r2SCAN+rVV10 predicts that NpZn2CsCl8 in R-3 has a magnitude of ms(Np) with SOC of 3.56 Bohr magnetons and a net spin moment with SOC of 3.88 μB per formula unit.
r2SCAN gives Ca5Cu in P4/mmm an average Ca Bader charge of 0.43 e and an average Cu Bader charge of -1.96 e.
r2SCAN predicts that Ga6Hf5 in Cmmm has a mean Hf Bader volume of 16.1 Å^3 and a mean Ga Bader volume of 19.9 Å^3.
In the lab, Dy2O3 (C, Ia-3) shows a refractive index of 1.974 (at 589 nm). In the lab, Dy2O3 (Ia-3) shows a refractive index of 1.9757 (single crystal, at 589.3 nm, small-prism refractometry). r2SCAN shifted to the HSE06 gap predicts that dysprosium(III) oxide in R-3c has a real part of the refractive index at 589 nm with the electric field perpendicular to c of 1.97 and a refractive index along the c axis at 589 nm of 1.92.
In experiments on Cu2BaGe2O7 (Pnma), the volume is 13.83 Å³/atom (diffraction). r2SCAN+U predicts that Cu2BaGe2O7 in Pnma has a volume per atom of 13.9 Å^3/atom.
r2SCAN gives Zn2Rh5Nb in I4/mmm a formation energy per atom of -0.49 eV atom⁻¹.
r2SCAN gives wolframite-type gallium orthotantalate an abs(CQ) for Ta of 1519 MHz and a highest zero-field quadrupole resonance frequency of the Ta nuclei of 322 MHz.
r2SCAN+U shifted to the HSE06 gap gives Mn6O7F5 in P1 a direct-transition absorption onset at α = 1 × 10⁴ cm⁻¹ of 3.00 eV, a computed optical absorption onset relative to Eg of 0.02 eV, a direct-transition absorption onset at α = 10 × 10⁴ cm⁻¹ of 3.19 eV, a direct absorption coefficient at 589 nm of 0.00 per μm and an ideal solar conversion efficiency of a 0.5 micron thick PV cell without phonon-assisted absorption of 4.4 %.